ScRbS$_{2}$ (P6$_{3}$/mmc), cell parameters taken from CsScS$_{2}$
functional: revM06
theoretical band gap: 4.35 eV

ordered MnSi$_{0.5}$Ge$_{0.5}$ (P2$_{1}$)
functional: LDA+SOC
net magnetic moment: 0.49 μB per atom
expt.: MnSi0.5Ge0.5 (alloy, B20 cubic chiral, P213): saturation moment per atom = 0.5 μB (high-field magnetization)

SnPbSeTe (P4/nmm), -1.5% biaxial strain in the (001) plane
functional: r2SCAN+rVV10
mean in-plane stress, positive in tension: -2.280 GPa

Sc3RuGa2Zn3 (P-62m)
functional: LDA
density of states within about 0.2 eV of the Fermi level: 0.918 states/eV per atom

BSe (P-3m1)
functional: LDA
volume: 15.8 Å³ per atom

CoMoTiHf (P4mm)
functional: GGA-PBEsol
volume: 15.2 Å³ per atom

NiAgF$_{4}$ (P2$_{1}$/c), up-up-down-down antiferromagnetic order
functional: HSE
net magnetic moment: 0.00 μB per atom

ZnMnZr$_{2}$ (P4/mmm)
functional: r2SCAN+rVV10
theoretical band gap: 0.00 eV

cinnabar HgTe, uniaxial [0001] strain of -1.2%
functional: r²SCAN
median energy of the optical transitions: 2.972 eV
energy relative to the unstrained cell: 0.459 meV/atom
uniaxial stress, positive in tension: -0.359 GPa

Sc$_{2}$Sr$_{2}$O$_{5}$ (P4/mmm)
functional: HSE06+BSE
reflectance at 589 nm: 12.20 %
refractive index at 589 nm: 2.074

KCl$_{2}$ (Fm$\bar{3}$m)
functional: vdW-DF3-opt2
theoretical band gap: 0.00 eV

Hg$_{6}$S$_{5}$Se (C222)
functional: LDA
remark: doubtful: it includes the strain energy of another functional's geometry
formation energy: -0.22 eV per atom

cubic BaSi$_{2}$
functional: LDA
volume: 24.3 Å³ per atom
expt.: BaSi2 (P-3m1): volume = 25.20 Å³/atom (diffraction)

UPt4Cd (F-43m)
functional: rVV10
remark: not the ground state
formation energy: -0.62 eV per atom

Cd2InVAs4 (I-4)
functional: HSE
remark: doubtful: the k-points may have missed a band edge, or a crossing of bands
theoretical smallest direct gap: 0.987 eV

BiKSTe (Cm)
functional: AK13
remark: doubtful
hole mass (harmonic mean over directions): 3.055 m_e

NiLuLiGe (F$\bar{4}$3m)
functional: HSE
volume: 14.8 Å³ per atom

SnGaF5 (C2/c)
functional: HSE
onset of strong absorption (10 per μm): 5.307 eV
reflectance at 589 nm: 6.550 %
refractive index at 589 nm: 1.688
extinction coefficient at 589 nm: 0.000
refractive index at 193 nm: 1.396
extinction coefficient at 193 nm: 0.536

Sr2CoH5 (I4mm)
functional: GGA-PBEsol
lowest optical phonon at the zone centre (negative if imaginary): 131.2 cm⁻¹

BiSc$_{2}$LiO$_{6}$ (R3), R3 configuration, 75% heteroatomic pairs
functional: MACE-MPA-0 (machine-learned potential)
energy relative to the R3 order with 100% unlike pairs: -13.77 meV/atom

Al$_{2}$B$_{2}$N$_{3}$P (R3m)
functional: r2SCAN+rVV10
volume: 10.0 Å³ per atom

AlIn$_{2}$Sb$_{3}$ (I4/mmm)
functional: LDA
density of states within about 0.2 eV of the Fermi level: 0.606 states/eV per atom

MoF$_{6}$ (P$\bar{3}$1m), at 2 gigapascals
functional: HSE06+BSE
binding energy of the lowest direct exciton: 3.831 eV
energy of the lowest bright exciton: 3.476 eV

ordered Zn$_{0.2}$Hg$_{0.8}$Se$_{0.4}$Te$_{0.6}$ (I$\bar{4}$m2)
functional: SG4
formation energy: -0.18 eV per atom